Computed values

Formula & Symmetry & System & Theory & Remark & Average volume per atom [Å³ per atom] & observed \\
\hline
AgAlO$_{2}$ & No. 33 & (001) biaxial strain, ε = -3.6% & PET-OMat-S (machine-learned potential) & - & 12.7 & unstrained AgAlO2 (Pna21): volume = 12.73 Å³/atom (diffraction) \\
Li$_{2}$InGaTe$_{4}$ & No. 82 & at a pressure of 8 GPa & r2SCAN & - & 26.3 & - \\
LaNiO4 & P-1 & +2% uniaxial strain along [001] & PBEsol & - & 12.8 & - \\
BaTa$_{2}$O$_{6}$ & No. 162 & - & r2SCAN & - & 15.7 & - \\
In$_{2}$Ga$_{4}$AlP$_{7}$ & No. 44 & - & PET-OMAD-S+D3(BJ) (machine-learned potential) & - & 21.0 & - \\
SrGaSb & No. 156 & - & revTPSS & - & 29.0 & - \\
Cd$_{2}$GeO$_{4}$ & No. 12 & - & PBEsol & - & 11.7 & Cd2GeO4 (Pnma): volume = 13.54 Å³/atom (diffraction) \\
SrCaZnN$_{2}$ & No. 107 & - & MS1 & - & 17.8 & - \\
LaZnSi & P63/mmc & - & MACE-MPA-0 (machine-learned potential) & - & 22.5 & - \\
TiVGe & No. 25 & - & SevenNet-0 (machine-learned potential) & doubtful: it relaxed to a cell whose proportions differ from the given one's by over 8% & 15.2 & - \\
Ti$_{2}$WIn & No. 123 & ε_[110] = +2%, uniaxial & PET-OMat-S (machine-learned potential) & - & 17.9 & - \\
rutile-type RuO$_{2}$ & - & ε_[100] = +1.5%, uniaxial & HSE06 & - & 10.2 & unstrained RuO2 (P42/mnm): volume = 10.45 Å³/atom (diffraction) \\
Ru$_{3}$PtCu$_{2}$Al$_{6}$ & No. 107 & - & PBEsol & - & 13.2 & - \\
ZrTaSi & No. 69 & - & PET-OMAD-S (machine-learned potential) & - & 17.1 & - \\
Sr$_{2}$PbSnO$_{6}$ & No. 14 & - & r2SCAN+rVV10 & - & 13.9 & - \\
MoNi2 & P6/mmm & - & WC & - & 12.0 & - \\